DFT results

r2SCAN run on In5Ga2Sb7 (F222), Cd replacing In (site 2 of 3), x_Cd = 10% (remark: doubtful: the cells may differ in a second way, such as a distortion that only some of them made, so their differences needn't come from the stated change) finished: lattice parameter a = 3.250 Å, b-axis length = 8.046 Å, c-axis lattice parameter = 56.60 Å, average bond length at the dopant site (6 nearest neighbors) = 3.073 Å, change in cell volume per atom = -0.037 %
PBEsol run on zinc-blende cadmium sulfide, As replacing S, 1 out of 16 finished: lattice parameter a = 5.847 Å, average bond length at the dopant site (4 nearest neighbors) = 2.565 Å, change in cell volume per atom = 0.736 %
r2SCAN run on Y2AuP2O (C2/m) finished: lattice parameter a = 14.85 Å, b-axis length = 4.118 Å, c-axis lattice parameter = 9.528 Å
r2SCAN run on Sc7Si2Te2 (Imm2), Al replacing Si, 1 out of 6 finished: lattice parameter a = 4.027 Å, b-axis length = 13.80 Å, c-axis lattice parameter = 8.847 Å, average bond length at the dopant site (9 nearest neighbors) = 2.936 Å, change in cell volume per atom = 0.876 %
r²SCAN+D3(BJ) run on Ta3TeI7 (P63mc) finished: lattice parameter a = 7.624 Å, c-axis lattice parameter = 14.05 Å, D_calc = 7.317 g/cm3, ⟨dNN⟩ = 2.806 Å, average interlayer distance d = 7.027 Å
r2SCAN run on cadmium indium selenide (I41/amd), Zn replacing In, 1 out of 8 finished: lattice parameter a = 8.030 Å, c-axis lattice parameter = 11.43 Å, average bond length at the dopant site (6 nearest neighbors) = 2.660 Å, change in cell volume per atom = -1.547 %
r2SCAN run on V5Sb4 (I4/m), W replacing vanadium (12-fold site), 1 out of 15 finished: lattice parameter a = 9.851 Å, c-axis lattice parameter = 3.461 Å, average bond length at the dopant site (12 nearest neighbors) = 2.800 Å, change in cell volume per atom = 0.400 %
r2SCAN run on rock-salt yttrium monosulfide finished: lattice parameter a = 5.525 Å, D_calc = 4.763 g/cm3, ⟨dNN⟩ = 2.763 Å, closest atom–atom distance = 2.763 Å [expt.: a = 5.466 Å, density 4.92 g/cm³ (cubic)]
r2SCAN run on KBaSb (P31m) finished: lattice parameter a = 9.026 Å, c-axis lattice parameter = 5.228 Å
r²SCAN+D3(BJ) run on Ta4MoS3Se7 (Cm), Sb replacing S (site 1 of 3), 1 out of 9 finished: lattice parameter a = 5.869 Å, b-axis length = 3.386 Å, c-axis lattice parameter = 31.69 Å, average bond length at the dopant site (3 nearest neighbors) = 2.860 Å, change in cell volume per atom = 0.441 %
r2SCAN run on VW5Mo6 (Immm), Pb replacing Mo (next to 2 V and 6 W), 1 out of 12 finished: lattice parameter a = 4.467 Å, b-axis length = 6.329 Å, c-axis lattice parameter = 13.44 Å, average bond length at the dopant site (8 nearest neighbors) = 2.836 Å, change in cell volume per atom = 1.782 %
r2SCAN run on Cu3InO6 (Cmmm), Ag replacing Cu (4-fold site), 1 out of 9 finished: lattice parameter a = 6.963 Å, b-axis length = 9.732 Å, c-axis lattice parameter = 3.130 Å, average bond length at the dopant site (4 nearest neighbors) = 1.945 Å, change in cell volume per atom = 1.928 %
HSE06 run on post-perovskite MgGeO3 (Cmcm), Pb substituting for Ge, 1 in 6 finished: lattice parameter a = 2.871 Å, b-axis length = 9.535 Å, c-axis lattice parameter = 7.098 Å, average bond length at the dopant site (6 nearest neighbors) = 2.121 Å, change in cell volume per atom = 7.159 %
r2SCAN run on ZrPd5Zn4 (P4/mmm) finished: lattice parameter a = 3.029 Å, c-axis lattice parameter = 16.08 Å
r2SCAN run on Al2SSe2 (Cm) finished: lattice parameter a = 6.759 Å, b-axis length = 11.40 Å, c-axis lattice parameter = 3.827 Å, D_calc = 3.332 g/cm3, ⟨dNN⟩ = 2.280 Å, mean separation ⟨d⟩ between aluminum and its 4 closest neighbors = 2.367 Å
r2SCAN run on CsCrVCl6 (P312) finished: lattice parameter a = 6.281 Å, c-axis lattice parameter = 7.922 Å, D_calc = 2.752 g/cm3, ⟨dNN⟩ = 2.507 Å, closest atom–atom distance = 2.376 Å